Sc2NiPd (P4/mmm) (1/1 superlattice) was studied in DFT-r2SCAN, where its density of states within about 0.4 eV of the Fermi level equals 0.629 states/eV per atom.
Within LDA (VWN), Zr2MoWSe8 (Pm) (1/1 superlattice) is found to have a density of states within about 0.4 eV of the Fermi level of 0.584 states/eV per atom.
In3GaSe2S2 (Pm) was studied in PBEsol+D3(BJ), where its hole mass (harmonic mean over directions) equals 0.377 m_e.
MgMnSe2 (P4/nmm) (2/2 superlattice) was studied in PET-OMat-S (machine-learned potential) (remark: not the ground state), where its volume equals 20.7 Å³ per atom.
Within MACE-MPA-0 (machine-learned potential), CuO (P42/mmc) is found to have an elastic constant C44 of 15.38 GPa, a Poisson's ratio (Hill average) of 0.405, a longitudinal speed of sound in a polycrystal of 5.327 km/s, a transverse speed of sound in a polycrystal of 2.129 km/s and an elastic Debye temperature of 321.1 K. In experiments on CuO (C2/c), the Poisson's ratio is 0.31 (polycrystal, measured elastic data extrapolated to full density) and the Debye temperature is 390 K (calorimetric, low-temperature heat capacity).
Within DFT-r2SCAN, Ti2Ir2SiGe (Pmn21) is found to have a lattice constant a of 3.894 Å, a lattice constant b of 6.286 Å, a lattice constant c of 7.281 Å, a density of 10.82 g/cm³, a mean distance to the nearest neighbour of 2.501 Å and a mean distance from Ir to its 4 nearest neighbours of 2.429 Å.
Hf2Zr2CN2 (P2) (2/2 superlattice) was studied in DFT-PBEsol, where its density of states within about 0.4 eV of the Fermi level equals 0.492 states/eV per atom.
EuAgAs (P63/mmc) was studied in DFT-r2SCAN, where its calculated band gap equals 0.00 eV.
V2RuPt (Pmmm) (2/2 superlattice) was studied in DFT-r2SCAN, where its density equals 11.96 g/cm³, its mean distance to the nearest neighbour equals 2.618 Å, its lattice constant a equals 2.744 Å, its lattice constant b equals 3.681 Å, its lattice constant c equals 10.94 Å and its mean distance from Pt to its 12 nearest neighbours equals 2.723 Å.
PdNi3 (P63/mmc) was studied in PET-OMat-S (machine-learned potential), where its elastic constant C44 equals 44.15 GPa, its highest zone-centre vibration of the computed cell equals 262.8 cm⁻¹, its Poisson's ratio (Hill average) equals 0.355, its longitudinal speed of sound in a polycrystal equals 5.230 km/s, its transverse speed of sound in a polycrystal equals 2.481 km/s and its elastic Debye temperature equals 362.7 K.
Within DFT-HSE06, Lu2TaNbO8 (C2) (1 + 1 superlattice) is found to have a calculated band gap of 5.34 eV.
Within PET-MAD-S 1.6 (machine-learned potential), galena (PbS) is found to have a longitudinal speed of sound in a polycrystal of 3.548 km/s, a transverse speed of sound in a polycrystal of 1.927 km/s and an elastic Debye temperature of 213.9 K. In experiments on PbS (Fm-3m), the longitudinal speed of sound is 4080 m/s (cubic, 298 K), the transverse speed of sound is 1910 m/s, or 1.91 km/s (NaCl type) and the Debye temperature is 225 K (NaCl type, calorimetric).
Within DFT-r2SCAN, Ag4Si2TeSSe4 (Pmc21) (2 + 2 superlattice) is found to have a volume of 25.0 Å³ per atom.
Within HSEsol, Ca2Al4SnGe (Cmmm) is found to have a calculated band gap of 0.00 eV.
Within DFT-r2SCAN, RuIrNi4Al2C (P4mm) (1/1 superlattice) is found to have a formation energy of -0.34 eV per atom.
Within DFT-HSE06, Ca2Cu3Ga (R-3m) is found to have a calculated band gap of 0.00 eV.
Within DFT-r2SCAN, ScAlTe3 (Pmm2) (2 + 2 superlattice) is found to have a hole mass (harmonic mean over directions) of 0.745 m_e.
Nb2NiRu (Pmma) (4 + 4 superlattice) was studied in DFT-r2SCAN, where its volume equals 14.9 Å³ per atom.
TiSiO4 (I41md) was studied in DFT-HSE06, where its calculated band gap equals 3.37 eV.
Within EAM (force field), Fe3CoPt2 (P2/m) is found to have a shear modulus (Hill average) of 45.57 GPa, a Young's modulus (Hill average) of 126.1 GPa, a highest zone-centre vibration of the computed cell of 268.8 cm⁻¹, a Poisson's ratio (Hill average) of 0.384, a longitudinal speed of sound in a polycrystal of 4.163 km/s and a transverse speed of sound in a polycrystal of 1.808 km/s.
Ir2CoNi (I-4m2) was studied in MS1 (remark: doubtful: it includes the strain energy of another functional's geometry), where its formation energy equals 0.03 eV per atom.
Within TPSS, YPtPdIn (P63mc) (remark: doubtful: it includes the strain energy of another functional's geometry) is found to have a formation energy of -0.88 eV per atom.
Within HSE03, MgIrRuCoC (Pmm2) (2/2 superlattice) is found to have a calculated band gap of 0.00 eV.
Within rSCAN, Li3AgH4Se4 (P2) is found to have a mean electron effective mass of 0.38 electron masses.
Within PET-OMat-S (machine-learned potential), Zr2Fe7 (C2/m) is found to have a bulk modulus of 151 GPa.
Nb2Co2Ga (P4/mbm) was studied in N12, where its density of states within about 0.4 eV of the Fermi level equals 0.652 states/eV per atom.
A sheet of NbSeTe was studied in r2SCAN+rVV10, where its calculated band gap equals 0.00 eV.
Ti2Co4IrPt (P4/mmm) (1/1 superlattice) was studied in PBEsol+SOC, where its density of states within about 0.4 eV of the Fermi level equals 1.095 states/eV per atom.
TaNb2SiGe (Cmmm) (2/2 superlattice) was studied in DFT-r2SCAN, where its density equals 9.596 g/cm³, its mean distance to the nearest neighbour equals 2.563 Å, its lattice constant a equals 9.566 Å, its lattice constant b equals 9.592 Å, its lattice constant c equals 3.527 Å and its mean distance from Si to its 9 nearest neighbours equals 2.615 Å.
Au2Ga (Pnma) was studied in PET-OMat-S (machine-learned potential), where its formation energy equals -0.14 eV per atom.
Within DFT-r2SCAN, V2Fe (I4/mmm) (remark: doubtful) is found to have a volume of 12.6 Å³ per atom.
Within SevenNet-0 (machine-learned potential), CoIn2 (P4/mmm) is found to have a bulk modulus of 95 GPa.